{"formula": "Al3BNP3", "sg": "P1", "xc": "r2SCAN meta-GGA", "V/N [Å³/atom]": 15.6}
{"formula": "ordered TiTa0.5Nb0.5Te", "sg": "P4mm", "xc": "rev-vdW-DF2", "V/N [Å³/atom]": 21.0}
{"formula": "La2Au2Al", "sg": "P4/mbm", "xc": "DFT (PBEsol)", "V/N [Å³/atom]": 24.8}
{"formula": "AlGeSe", "sg": "C2/m", "xc": "PET-OMat-S+D3(BJ) (machine-learned potential)", "V/N [Å³/atom]": 24.0}
{"formula": "NbRhAs", "sg": "Pnma", "xc": "HSE06 hybrid DFT", "V/N [Å³/atom]": 15.1}
{"formula": "Sr5CaSSe3Te2", "sg": "Cm", "xc": "DFT (PBEsol)", "V/N [Å³/atom]": 30.6}
{"formula": "ScPd6Sn2", "sg": "P-62m", "xc": "r2SCAN meta-GGA", "V/N [Å³/atom]": 16.8}
{"formula": "Pd5Ag3", "sg": "Amm2", "xc": "PET-OMAD-S (machine-learned potential)", "V/N [Å³/atom]": 15.2}
{"formula": "NaAgGaBO4", "sg": "I-4", "xc": "r2SCAN meta-GGA", "V/N [Å³/atom]": 10.9}
{"formula": "ordered ZrPtGa0.5Al0.5", "sg": "Amm2", "xc": "DFT (PBEsol)", "V/N [Å³/atom]": 16.8}
{"formula": "HfZrAl", "sg": "P63/mmc", "xc": "r²SCAN-L", "V/N [Å³/atom]": 20.1}
{"formula": "CoCrS2Br2", "sg": "P21/m", "xc": "rev-vdW-DF2", "V/N [Å³/atom]": 20.8}
{"formula": "Ga4Al2N3As2P", "sg": "R3", "xc": "r2SCAN meta-GGA", "V/N [Å³/atom]": 16.0}
{"formula": "AgIn2AsTe2", "sg": "I-4m2", "xc": "DFT (PBEsol)", "remark": "doubtful: it relaxed to a cell whose proportions differ from the given one's by over 8%", "V/N [Å³/atom]": 31.4}
{"formula": "rock-salt ZrN", "sg": "Fm-3m", "xc": "SevenNet-0 (machine-learned potential)", "V/N [Å³/atom]": 12.3, "experiment": "volume = 11.99 Å³/atom (diffraction)"}
{"formula": "Ta3NbMo2", "sg": "P4/mmm", "xc": "r2SCAN meta-GGA", "V/N [Å³/atom]": 17.1}